DFT results

Calculations on Fe2VSn (space group Fm-3m) with BLYP yield a unit-cell edge length a of 6.111 Å. In the lab, Fe2VSn (Fm-3m) shows a = 5.959 Å (diffraction).

With HSEsol, we obtain for pyrochlore Re2Cd2O7 a unit-cell edge length a of 10.131 Å. In experiments on it, a = 10.226 Å (Ca2Nb2O7 type, 298 K).